DFT results

Crystal & Space group & Case & observed & Functional & Remark & Theoretical band gap E_g [eV] \\
\hline
α-cristobalite silica & - & (100) surface, 5.0-Å-thick slab & bulk SiO2 (quartz, P3121): band gap 9.0 eV (approximate) & HSE06@PBE & - & 7.6 \\
Au2InSnBi2 & R3m & (11-20) surface, 7.1 Å film & - & PBEsol & - & 0.0 \\
wurtzite SiGe & P63mc & - & Si0.5Ge0.5 (alloy, amorphous): optical gap 1.45 eV (film, hydrogenated a-Si,Ge:H, about 50 at.% Ge, glow discharge, Tauc plot) & PBEsol & - & 0.3 \\
FeRhSi & P-62m & - & - & rev-vdW-DF2 & - & 0.0 \\
Pb4SSe3 & P4/mmm & (110) surface, 12.1 Å film & - & HSE06 & doubtful: the k-points may have missed a band edge, or a crossing of bands & 1.6 \\
ordered Mg0.4Cd0.2Hg0.4S0.4Te0.6 & Cm, #8 & (010) surface, 6.5-Å-thick slab & - & HSE06 & - & 2.5 \\
CuAu-ordered Al0.5Ga0.5N & - & - & - & r2SCAN & - & 3.4 \\
ordered PbS0.5Se0.5 & P4/mmm, #123 & (110) surface, 12.0-Å-thick slab & bulk PbS0.5Se0.5 (alloy, Fm-3m): band gap 0.33 eV (300 K) & LDA & - & 1.0 \\
ordered PbS0.75Se0.25 & R-3m, #166 & (11-20) surface, 10.5-Å-thick slab & - & HSE03 & - & 0.3 \\
wurtzite boron phosphide & P63mc, #186 & (11-20) surface, 4.7-Å-thick slab & bulk BP (zinc blende, F-43m): band gap 2.0 eV & HSEsol & - & 0.8 \\
MoSeTe & P3m1 & sheet, 2 layers & - & HSE06@PBE & - & 1.2 \\
Mo3InSe3 & P63/m, #176 & - & band gap 0 eV (a metal, no gap) & RPBE & - & 0.0 \\
Hf2Pd & I4/mmm, #139 & (100) surface, 8.2-Å-thick slab & - & PBEsol & - & 0.0 \\
Ge2SSe & P21/m & sheet, 2 layers & bulk Ge2SSe (alloy, Pnma): band gap 1.28 eV (optical absorption) & PBE0@PBE & - & 2.2 \\
ordered Mg0.6Zn0.4O & C2/m, #12 & (100) surface, 8.6-Å-thick slab & - & PBEsol & - & 0.0 \\
SnSi5 & P3m1 & (11-20) surface, 4.0 Å film, hydrogen-capped & - & PBE0 & - & 3.5 \\